Calculated properties

Compound & Symmetry & Functional & Remark & Bulk modulus K [GPa] & experiment \\
\hline
La2Pd3NiAl2 & P3m1 & PET-OMat-S (machine-learned potential) & - & 82 & - \\
GaAl3Sb2As2 & Pmm2 & vdW-DF2 & - & 44 & - \\
TiNa2F6 & #189 & DFT-PBEsol & - & 62 & - \\
CsYSe2 & P-3m1 & PET-OMAD-S+D3(BJ) (machine-learned potential) & - & 41 & - \\
Cd3Sb2 & #164 & DFT-PBEsol & - & 50 & - \\
SnSi3O8 & #10 & DFT-r2SCAN & - & 283 & - \\
ZnHg3Se2Te2 & #38 & Stillinger-Weber (force field) & - & 50 & - \\
MgHgCd2Se4 & #25 & MACE-MPA-0 (machine-learned potential) & - & 40 & - \\
TlLiNa2I4 & #65 & PET-MAD-S 1.6+D3(BJ) (machine-learned potential) & - & 19 & - \\
VTa3C2Si2 & #6 & SevenNet-l3i5 (machine-learned potential) & - & 175 & - \\
AgAcOTe & #129 & DFT-PBEsol & - & 66 & - \\
Hg3Zn2STe4 & #8 & MACE-MPA-0 (machine-learned potential) & - & 38 & - \\
BiHgP & #160 & DFT-r2SCAN & doubtful: it relaxed to a cell whose proportions differ from the given one's by over 8% & 19 & - \\
cinnabar (HgS) & P3221 & DFT-PBEsol & - & 23 & bulk modulus 19.4 GPa (α (cinnabar), 298 K) \\
Al3Ga5P8 & #160 & PET-OMAD-S (machine-learned potential) & - & 80 & - \\
PbV5 & #65 & DFT-PBEsol & - & 173 & - \\
CdSnGeZnO4 & #6 & MACE-MPA-0 (machine-learned potential) & - & 33 & - \\
NaCl-type LaAs & - & DFT-PBEsol & - & 71 & bulk modulus 92 GPa \\
Ga2AuMgBa & #44 & DFT-PBEsol & - & 56 & - \\
NaPdO6Br & P312 & DFT (LDA) & - & 76 & - \\
hcp Os & - & DFT-PBEsol & - & 445 & bulk modulus 389 GPa (hcp, powder, 298 K, isothermal, third-order Birch-Murnaghan fit, quasi-hydrostatic, X-ray diffraction) \\
AlScYZn & #216 & DFT-PBEsol & - & 74 & - \\
Al5ScN6 & #115 & PET-MAD-S 1.6 (machine-learned potential) & - & 185 & - \\
Ca4PAsO & I4mm & DFT-PBEsol & - & 62 & - \\
tetragonal VLaO4 & - & DFT-PBEsol & - & 116 & VLaO4 (I41/amd): bulk modulus 93 GPa (nanostructure, high-pressure XRD) \\
HgAgSr2 & #38 & DFT-PBEsol & - & 31 & - \\
Ir5V & #123 & DFT-HSE06 & - & 367 & - \\
SnMgCl6 & #148 & MACE-MPA-0 (machine-learned potential) & - & 14 & - \\
Sc6Mg2NO & #225 & DFT-PBEsol & - & 93 & - \\
Al3Ag2La & #191 & MACE-MPA-0 (machine-learned potential) & - & 84 & - \\
Zn2HgCd2S5 & #160 & MACE-MPA-0 (machine-learned potential) & - & 54 & - \\
Al6CuAuBa2 & #166 & PET-OMat-S (machine-learned potential) & - & 55 & - \\